vdW-DF predicts that Mn5B2 in C2/c (remark: doubtful: it includes the strain energy of another functional's geometry) has a formation energy of -0.20 eV/atom.
PBEsol predicts that PuGe2 in P6/mmm (remark: not the ground state) has a formation energy of -0.47 eV/atom.
PET-OMat-S (machine-learned potential) predicts that TiCu4 in I4/m has a formation energy of -0.07 eV/atom. As measured, TiCu4 (Pnma) has a formation enthalpy of -27.65 kJ/mol (calorimetry).
PET-MAD-S 1.6 (machine-learned potential) gives Cd6Ag2Ga in P-3m1, trigonal a formation energy of 0.04 eV/atom.
TM predicts that Sr2CaMgCl8 in Cmmm has a formation energy of -2.40 eV/atom.
r2SCAN gives Ni3CdAl2 in P4/mmm, tetragonal a formation energy of -0.46 eV/atom.
MACE-MPA-0 (machine-learned potential) gives Pt4CoNiCu8 in P2/m a formation energy of -0.05 eV/atom.
r2SCAN gives Ta4SnC2S in P-6m2, hexagonal a formation energy of -0.62 eV/atom.
PET-OMAD-S (machine-learned potential) gives Sc2CuAl3 in P3m1, trigonal a formation energy of -0.43 eV/atom.
optPBE-vdW gives Ni2Co3In3 in P-62m, hexagonal (remark: doubtful: it includes the strain energy of another functional's geometry) a formation energy of 0.18 eV/atom.
PBEsol gives HfAuCu4 in F-43m, cubic a formation energy of -0.30 eV/atom.
PBEsol predicts that BaIrAlO6 in P-31c has a formation energy of -1.86 eV/atom.
SCAN+rVV10 gives Co2Ag3Ru3 in Amm2 (remark: doubtful: it includes the strain energy of another functional's geometry) a formation energy of 0.47 eV/atom.
HSE06 gives Sn2PtS6 in P-3m1 (remark: doubtful: it includes the strain energy of another functional's geometry) a formation energy of -0.40 eV/atom.
r2SCAN predicts that Y3Sc3AsSe5 in Cm, monoclinic has a formation energy of -1.91 eV/atom.
MACE-MPA-0+D3(BJ) (machine-learned potential) predicts that Aurivillius-phase BBN has a formation energy of -2.41 eV/atom.
LDA gives Rb3K3Cd6AsP5 in P31m, trigonal (remark: doubtful: it includes the strain energy of another functional's geometry) a formation energy of -0.36 eV/atom.
PBEsol predicts that ordered AlP0.5As0.5 in R3m, rhombohedral (remark: doubtful: it relaxed to a cell whose proportions differ from the given one's by over 8%) has a formation energy of -0.50 eV/atom.
optPBE-vdW predicts that Ta4Ge3P in R-3m, rhombohedral has a formation energy of -0.05 eV/atom.
MACE-MPA-0 (machine-learned potential) gives Pb4O2TeSe in Amm2 a formation energy of -0.73 eV/atom.
PBEsol predicts that Zn5CrNi2O8 in P4/mmm, tetragonal has a formation energy of -1.15 eV/atom.
RPA@PBEsol gives Au3Si in Pm-3m, cubic (remark: doubtful: it includes the strain energy of another functional's geometry) a formation energy of 0.22 eV/atom.
vdW-DF-cx predicts that Ge2SnSe2Te2 in C2/m, monoclinic has a formation energy of -0.10 eV/atom.
PBEsol gives RuNi3Pt2 in P3m1, trigonal a formation energy of 0.09 eV/atom.
PET-OMat-S (machine-learned potential) gives Ta3VNi2 in Fmm2 a formation energy of -0.18 eV/atom.
WC predicts that ordered Ta0.8Nb0.2W in P4/mmm, tetragonal (remark: doubtful: it includes the strain energy of another functional's geometry) has a formation energy of -0.09 eV/atom.
BEEF-vdW gives LaCoSn6 in P4/mmm, tetragonal a formation energy of -0.09 eV/atom.
HSE06 predicts that Cu3P2O8 in P-1, triclinic (remark: not the ground state) has a formation energy of -1.65 eV/atom. Experiment gives Cu3P2O8 (P-1) a formation enthalpy of -2231.4 kJ/mol, or -1.779 eV/atom (298 K).
PBEsol predicts that Ta4Co3Ir3Al6 in C2, monoclinic has a formation energy of -0.34 eV/atom.
r2SCAN+SOC gives ordered Hf0.5Zr0.5MoSi in Pmn21, orthorhombic a formation energy of -0.75 eV/atom.
PET-OMat-S (machine-learned potential) gives Sc2Ni11AuIn2 in I4/mmm a formation energy of -0.24 eV/atom.
r2SCAN gives Ti4MoCN2 in P-6m2, hexagonal a formation energy of -1.16 eV/atom.